Calculated properties

[HSE06] RbK₃TiS₄ (R3m): calculated minimum direct band gap = 3.72 eV, crystallographic density Dx = 1.73 g/cm³, E_compound − E_competing phases = 46 meV atom⁻¹
[PBE] PdAlSi (F4̄3m): average volume per atom = 16.5 Å³ per atom
[TASK] GaF3 (R-3c): excess of the minimum direct energy gap over Eg (DFT, TASK functional) = 0.00 eV
[r2SCAN+U] Tl3CoF6 (R-3m): largest atom-resolved magnetic moment = 3.13 Bohr magnetons, magnetisation μ0M = 0.00 T
[r2SCAN+rVV10] Hg₃SnF₆ (P1̄): average volume per atom = 17.1 Å³ per atom
[HSE06] Lu₃CuSiS₇ (P6₃): calculated minimum direct band gap = 3.08 eV
[r2SCAN+rVV10] bismuth bromide (BiBr₃) (R3̄): crystallographic density Dx = 5.29 g/cm³, E_compound − E_competing phases = -309 meV atom⁻¹, cohesive energy Ec = 2.54 eV atom⁻¹ [experimental value: BiBr3 (P21/c): density = 5720 kg/m³ (298 K), cohesive energy = 1.96 eV per atom (heats of formation)]
[the learned potential PET-MAD, at its own relaxed structure and not DFT's] Ta₂SiTe₂ (P3̄m1): equilibrium volume predicted by a machine-learned interatomic potential = 24.09 Å³ per atom, MLIP formation energy (MLIP-relaxed structures) = -0.352 eV atom⁻¹, ML-potential decomposition energy (negative if stable, all structures relaxed with the same potential) = 200 meV atom⁻¹
[an optimally tuned hybrid with spin-orbit coupling] strontium fluoroiodide (SrIF) (P6₃/mmc): calculated VBM–CBM gap = 5.97 eV
[PBEsol with the coupling to phonons] B20 PtGa: γ = 1.21 mJ/(mol K²)
[r2SCAN, from the optical spectrum] ScZn₂Ga₃ (P3̄m1): free-carrier plasma frequency ωp = 4.30 eV
[PBE] Sr₂ZnP₂ (P6̄m2): crystallographic density Dx = 3.85 g/cm³, E_compound − E_competing phases = 83 meV atom⁻¹, cohesive energy Ec = 3.08 eV atom⁻¹, DOS at the Fermi level = 0.07 per eV per atom
[r2SCAN+rVV10] BaBr₂F (C2/c): average volume per atom = 27.8 Å³ per atom
[HSE06] BiBr₂F (Immm): calculated VBM–CBM gap = 3.50 eV
[r2SCAN] Rb₃(N₃)Br₂ (C2/m): crystallographic density Dx = 2.99 g/cm³, E_compound − E_competing phases = 18 meV atom⁻¹, cohesive energy Ec = 3.48 eV atom⁻¹
[LDA] lithium tetrachloroaluminate (LiAlCl₄) (P2/c): inverse absorption coefficient α⁻¹ at 30.4 nm from time-dependent density functional theory = 316.9 nm, inverse absorption coefficient α⁻¹ at 58.4 nm from time-dependent density functional theory = 11.2 nm, reflectivity at 30.4 nm (TDDFT) = 0.38 %, reflectivity at 58.4 nm (TDDFT) = 10.9 %, attenuation length at λ = 30.4 nm normalized to its value at λ = 58.4 nm = 28.3
[r2SCAN] Ca₂ScTaO₆ (P2₁/c): bulk modulus B = 169 GPa
[r2SCAN] BaTaNF₄ (P4): net spin moment = 0.00 μ_B/atom
[r2SCAN] CaIrH₆ (R3m): wavenumber of the softest optical phonon = -2696 cm⁻¹, frequency of the highest optical mode at q = 0 neglecting LO–TO splitting = 2075 cm⁻¹
[r2SCAN] Ni₃InAs (Pbcm): net spin moment = 0.00 μ_B/atom
[r2SCAN with independent particles and HSE06's gap, at long wavelengths] Sr3Al2O6 (I4/mmm): Δn(ω→0) in the IPA = 0.024, independent-particle refractive index in the long-wavelength limit = 1.80 [experimental value: Sr3Al2O6 (Pa-3): refractive index = 1.728 (powder, at 589 nm, grain immersion)]
[r2SCAN] TcOs₃Pt₂Be₂ (P4mm): reflectivity at 58.4 nm (TDDFT) = 32.2 %, reflectivity at 30.4 nm (TDDFT) = 1.25 %, inverse absorption coefficient α⁻¹ at 58.4 nm from time-dependent density functional theory = 4.4 nm, inverse absorption coefficient α⁻¹ at 30.4 nm from time-dependent density functional theory = 16.7 nm
[r2SCAN+rVV10] K₂LiAs (Cmcm): calculated Kane energy at the minimum direct band gap = 1.83 eV, calculated absorption onset relative to the band gap = 0.28 eV
[PBEsol, for the best-conducting or the mean polarisation] MgHf₃S₆ (C2/m), wavelength: 633, thickness: 10: lowest plasmon energy ħω_p (highest-conductivity or averaged polarization) = 1.53 eV
[r2SCAN, for the best-conducting or the mean polarisation] Mg₂AuGa₃ (R3̄m): lowest plasmon energy ħω_p (highest-conductivity or averaged polarization) = 14.29 eV
[r2SCAN] MgHf₂S₄ (P2/m): plasma energy (minimum over polarisation directions) = 2.06 eV, fraction of incident solar radiation absorbed by a flat surface = 57 %, localised surface plasmon Q factor (−ε1/ε2) for 633 nm light = 0.00, R at 633 nm = 19 %, light transmittance τv of a layer of thickness 10 nm under daylight illumination = 89 %, absolute reflectance anisotropy between polarizations at 633 nm = 15 points
[r2SCAN] Ho₃SbO₃ (C2/m) (remark: 4f moments left out): net spin moment = 0.00 μ_B/atom
[r2SCAN] BiB₃S₆ (P2₁/c): electronic dielectric constant = 5.40
[HSE06] TlVOF₄ (P2₁/c): calculated minimum direct band gap = 3.46 eV, calculated band gap including spin-orbit coupling = 3.42 eV
[HSE06] hafnon (hafnium silicate): calculated minimum direct band gap = 7.61 eV, calculated band gap including spin-orbit coupling = 7.24 eV, crystallographic density Dx = 6.94 g/cm³, E_compound − E_competing phases = -22 meV atom⁻¹ [experimental value: density = 6.97 g/cm³ (zircon type (hafnon), synthetic); HfSiO4 (amorphous): band gap = 6.0 eV]
[r2SCAN] magnesium metagermanate (MgGeO₃) (C2/m): clamped-ion permittivity ε∞ computed with the r2SCAN functional = 3.18
[r2SCAN] ScRh₃Ir₂ (R3̄m): photon-energy span of the hyperbolic band = 0.00 eV, C* value in CIELAB colour space = 8, lightness index L* = 88, CIELAB red–green component = -1, yellowness (b*) = 8, plasma energy (minimum over polarisation directions) = 5.12 eV